Computed values

AlGePS in No. 156
functional: LDA
V/N: 21.1 Å^3/atom

barium zinc oxide in No. 63
functional: r²SCAN
min. optical phonon freq. at Γ (imag. as negative): 82.99 cm^-1
⟨ε∞⟩: 4.126
direction-averaged n(0): 2.031

orthorhombic ZnGeN2 in Pna21, +1% uniaxial strain along [100]
functional: PET-MAD-S 1.6 (machine-learned potential)
V/N: 11.4 Å^3/atom
experimental value: unstrained ZnGeN2 (Pna21): volume 11.40 Å³/atom (diffraction)

NiAl in P213
functional: r²SCAN
min. optical phonon freq. at Γ (imag. as negative): 165.6 cm^-1

C₂GaMgV₄ in No. 187
functional: N12
calculated E_gap: 0.00 eV

Br₆Cu₂Mo in No. 148, +2.4% biaxial strain parallel to (0001)
functional: rVV10
net magnetic moment μ: 0.22 μB/atom

CaHfSb₂ in No. 160, lattice parameters set to CaTiSb₂ values
functional: MACE-MPA-0 (machine-learned potential)
remark: without LO-TO splitting
maximum zone-center phonon frequency (no LO-TO splitting): 202 cm^-1

Co2NiAl in P4/mmm
functional: r2SCAN+rVV10
density of electronic states g(E) within roughly 0.2 eV on either side of the Fermi level: 0.646 states/eV per atom
Fermi-surface average of vF: 2.572 10⁵ m/s
spin polarization ratio near the Fermi energy: -63.84 %
maximum atom-resolved spin moment: 1.658 μB

CaCd₃Cl₄F₄ in No. 6
functional: r2SCAN+D3(BJ)
formation energy from the elements: -2.35 eV per atom

InAl3N2As2 in P3m1, at 20 GPa
functional: r²SCAN
V/N: 15.2 Å^3/atom

CdS₃Zn₂ in No. 44
functional: HSE
calculated E_gap: 2.88 eV

rock-salt YN in Fm-3m
functional: SG4
V/N: 14.3 Å^3/atom
experimental value: volume 14.50 Å³/atom (diffraction)

Na₂OPbTe in No. 123
functional: r2SCAN+D3(BJ)
median optical transition energy E_med: 2.490 eV

Al₃Cu₂Mg in No. 123
functional: MACE-MPA-0 (machine-learned potential)
remark: doubtful: it relaxed to a cell whose proportions differ from the given one's by over 8%
formation energy from the elements: -0.11 eV per atom

Cu₂GaTi in No. 123
functional: HSE
remark: doubtful: it includes the strain energy of another functional's geometry
formation energy from the elements: -0.12 eV per atom

cubic rubidium magnesium trichloride, +1% biaxial strain parallel to (110)
functional: PBEsol+D3
min. optical phonon freq. at Γ (imag. as negative): 78.57 cm^-1

C₃Ge₂Zr in No. 44, lattice parameters set to ZrSi₂C₃ values
functional: B3LYP
calculated E_gap: 1.90 eV

NiSc₂Zn in No. 38
functional: GGA-PBEsol
formation energy from the elements: -0.37 eV per atom

AgH₃Rb in No. 139
functional: r²SCAN
remark: without LO-TO splitting
maximum zone-center phonon frequency (no LO-TO splitting): 1630 cm^-1

Mo2N in R-3m, at 4 GPa
functional: HISS
remark: without LO-TO splitting
maximum zone-center phonon frequency (no LO-TO splitting): 699 cm^-1

MgV2O6 in C2/m
functional: MS0
remark: doubtful: it includes the strain energy of another functional's geometry
formation energy from the elements: -2.59 eV per atom
experimental value: formation enthalpy -526.19 kcal/mol (298 K)

bismuth antimonate in No. 1
functional: AM05
CBM effective mass: 0.97 m0

barium aluminum sulfide in No. 66
functional: r2SCAN+D4
mh* (harmonic average over directions): 0.874 m0

ScAgIn in Amm2
functional: optB86b-vdW
remark: doubtful: it includes the strain energy of another functional's geometry
formation energy from the elements: -0.35 eV per atom